Within LDA, TaGe (F-43m) is found to have a computed E_gap of 0.00 eV.
In experiments on PbHfO3 (perovskite, Pbam), the band gap is 3.4 eV (optical measurement). Within PBE, cubic lead hafnium oxide (Pm-3m) (optimization started from an orthorhombic Pmmm cell) is found to have a computed E_gap of 2.45 eV.
As measured, unstrained TiZrBa2O6 (alloy, Pm-3m) has a band gap of 3.3 eV (diffuse reflectance). Within HSE06, TiZrBa2O6 (P4/mmm) (-0.8% uniaxial deformation along [001]) is found to have a computed E_gap of 3.66 eV.
scandium orthotantalate (ScTaO4) (P-4m2) (at 2 GPa) was studied in GW (G₀W₀@PBE), where its computed E_gap equals 3.82 eV.
Within LAK, HgMg3STe3 (Pmm2) (-0.5% uniaxial deformation along [100]) is found to have a computed E_gap of 1.77 eV.
Mg7PbSe6Te2 (Amm2) was studied in r2SCAN, where its computed E_gap equals 2.10 eV.
Measurements on BaTiO3 (perovskite, P4mm) at ambient pressure find a band gap of 3.3 eV (approximate). Within GW (G₀W₀@LDA), rhombohedral BaTiO3 (R3m) (at 10 GPa) is found to have a computed E_gap of 3.61 eV.
Within optB88-vdW, Zn2NiPd (Pmmm) is found to have a computed E_gap of 0.00 eV.
Within LDA, ZrSnSe4 (P-3m1) (remark: doubtful: the gap is so narrow that the bands may be crossed or inverted) is found to have a computed E_gap of 0.08 eV.
In the lab, unstrained PbTe (cubic, Fm-3m) shows a band gap of 0.31 eV (298 K). Within revPBE, rock-salt PbTe (Fm-3m) (+1% uniaxial strain along [001]) is found to have a computed E_gap of 0.89 eV.
AlB3N2P2 (Pmm2) was studied in LDA, where its computed E_gap equals 0.48 eV.
Within HSE06@PBE, ordered W0.75Mo0.25O3 (Pmm2) (under biaxial strain of +2.25% in the (001) plane, other dimensions fixed) is found to have a computed E_gap of 1.90 eV.
Within PBE, spinel zinc thiochromite (ε = -1.5% along [001], all other strain components zero) (remark: doubtful: the gap is so narrow that the bands may be crossed or inverted) is found to have a computed E_gap of 0.06 eV.
CdPb5S6 (Cmm2) (on the lattice of CdSn5S6) was studied in HSE06@PBE, where its computed E_gap equals 0.48 eV.
Within PBEsol, WHfN2 (P-6m2) (ε = +3% along [1-100], all other strain components zero) is found to have a computed E_gap of 0.00 eV.
Within HSE06, a sheet of BSb (+2.4% biaxial strain in its plane) is found to have a computed E_gap of 0.65 eV.